Computed values

Experimentally, unstrained Cr5B3 (Cr5B3 type, I4/mcm) has a = 5.46 Å.
Task: estimate the GGA-PBE result for Cr5B3 in I4/mcm (-3.6% uniaxial strain along [001]).
Answer: lattice constant a 5.483 Å, lattice constant c 9.582 Å, density 6.742 g/cm³, mean distance to the nearest neighbour 2.083 Å, shortest distance from Cr to its first shell of neighbours 2.135 Å and longest distance from Cr to its first shell of neighbours 2.469 Å

Q: What does GGA-PBEsol give for CdZn3Se4 in Pm?
A: The lattice constant a is 6.658 Å, the lattice constant b is 4.043 Å, the lattice constant c is 7.040 Å, the density is 5.472 g/cm³, the mean distance to the nearest neighbour is 2.458 Å and the β of the conventional cell is 90.06 °.

Task: estimate the GGA-PBE result for Cd2Mn2SeTe3 in P3m1 (+1% uniaxial strain along [1-100]).
Answer: lattice constant a 4.183 Å, lattice constant c 13.64 Å, density 6.447 g/cm³, mean distance to the nearest neighbour 2.887 Å, shortest distance from Mn to its first shell of neighbours 2.773 Å and longest distance from Mn to its first shell of neighbours 3.505 Å

Q: What does GGA-PBE give for CuCo4AlSe8 in F-43m (-1.5% uniaxial strain along [111])?
A: The lattice constant a is 10.12 Å, the density is 6.150 g/cm³, the mean distance to the nearest neighbour is 2.388 Å, the shortest distance from Co to its first shell of neighbours is 2.358 Å, the longest distance from Co to its first shell of neighbours is 2.437 Å and the mean transverse strain is 0.414 %.

Task: estimate the GGA-PBE result for Ti3C2 in R3m (+1% biaxial strain in the (0001) plane).
Answer: lattice constant a 3.123 Å, lattice constant c 21.94 Å, density 4.505 g/cm³, mean distance to the nearest neighbour 2.106 Å, shortest distance from Ti to its first shell of neighbours 2.067 Å and longest distance from Ti to its first shell of neighbours 2.229 Å

Task: estimate the r2SCAN+D3(BJ) result for ZrTiSe4 in P2/m (+1.5% biaxial strain in the (100) plane).
Answer: lattice constant a 6.035 Å, lattice constant b 3.725 Å, lattice constant c 6.456 Å, density 5.205 g/cm³, mean distance to the nearest neighbour 2.601 Å and shortest distance from Ti to its first shell of neighbours 2.584 Å

Q: What does GGA-PBE give for La2NiGe3 in P6/mmm?
A: The lattice constant a is 8.429 Å and the lattice constant c is 4.357 Å.

Task: estimate the GGA-PBE result for MgCr2Ni4Ge6 in Cmmm.
Answer: lattice constant a 5.004 Å, lattice constant b 9.339 Å and lattice constant c 7.845 Å

Task: estimate the GGA-PBEsol result for Li4TaBiNb2O12 in R3 (-3% uniaxial strain along [0001]).
Answer: lattice constant a 5.221 Å, lattice constant c 26.97 Å, density 6.224 g/cm³, mean distance to the nearest neighbour 1.949 Å, shortest distance from Li to its first shell of neighbours 1.957 Å and longest distance from Li to its first shell of neighbours 2.249 Å

Task: estimate the PBE+D3(BJ) result for B4NPAs2 in Pmm2.
Answer: lattice constant a 3.127 Å, lattice constant b 6.853 Å, lattice constant c 5.460 Å, density 3.378 g/cm³ and mean distance to the nearest neighbour 1.726 Å

Q: What does GGA-PBEsol give for CoNi7SiGe7 in Cm (+1.5% biaxial strain in the (100) plane)?
A: The lattice constant a is 10.42 Å, the lattice constant b is 6.870 Å, the lattice constant c is 5.844 Å, the density is 7.992 g/cm³, the mean distance to the nearest neighbour is 2.318 Å and the shortest distance from Ni to its first shell of neighbours is 2.264 Å.

Q: What does GGA-PBE give for CuGeO2 in P4/nmm (at 7.5 GPa)?
A: The lattice constant a is 3.721 Å, the lattice constant c is 7.769 Å, the density is 5.191 g/cm³, the mean distance to the nearest neighbour is 2.013 Å, the shortest distance from Cu to its first shell of neighbours is 1.940 Å and the longest distance from Cu to its first shell of neighbours is 1.940 Å.

Q: What does GGA-PBE give for PbGeTi2O6 in I4mm?
A: The lattice constant a is 5.356 Å, the lattice constant c is 9.751 Å, the density is 5.598 g/cm³, the mean distance to the nearest neighbour is 1.952 Å, the shortest distance from Ti to its first shell of neighbours is 1.715 Å and the longest distance from Ti to its first shell of neighbours is 1.715 Å.

In experiments on MgSnO3 (rhombohedral, R-3) at ambient pressure, a = 5.234 Å.
Q: What does GGA-PBEsol give for ilmenite-type MgSnO3 (at 3 GPa)?
A: The lattice constant a is 5.252 Å, the lattice constant c is 13.98 Å, the density is 5.701 g/cm³, the mean distance to the nearest neighbour is 2.034 Å and the mean distance from the Sn site to its 6 nearest neighbours is 2.082 Å.

In the lab, Si2N2O (Cmc21) shows a = 8.872, b = 5.492, c = 4.849 Å (diffraction, on the paper's own axes). In the lab, unstrained Si2N2O (orthorhombic, Cmc21) shows a density of 2.81 g/cm³ (theoretical density).
Task: estimate the GGA-PBEsol result for sinoite (Si2N2O) (-1.2% biaxial strain in the (010) plane).
Answer: lattice constant a 8.824 Å, lattice constant b 5.551 Å, lattice constant c 4.809 Å, density 2.825 g/cm³, mean distance to the nearest neighbour 1.664 Å and shortest distance from Si to its first shell of neighbours 1.628 Å

Q: What does GGA-PBEsol give for Pd3Ni3GeSi2 in Pm (-3% uniaxial strain along [100])?
A: The lattice constant a is 6.023 Å, the lattice constant b is 3.461 Å, the lattice constant c is 6.181 Å, the density is 9.094 g/cm³, the mean distance to the nearest neighbour is 2.332 Å and the shortest distance from Ni to its first shell of neighbours is 2.272 Å.